NaCl-type HgTe, at 4 GPa
functional: PBEsol
atomic volume: 25.6 Å3/atom
measured: HgTe (F-43m) at ambient pressure: volume = 33.85 Å³/atom (diffraction)

Ba2Se3 (P-1, No. 2)
functional: PBEsol
atomic volume: 32.7 Å3/atom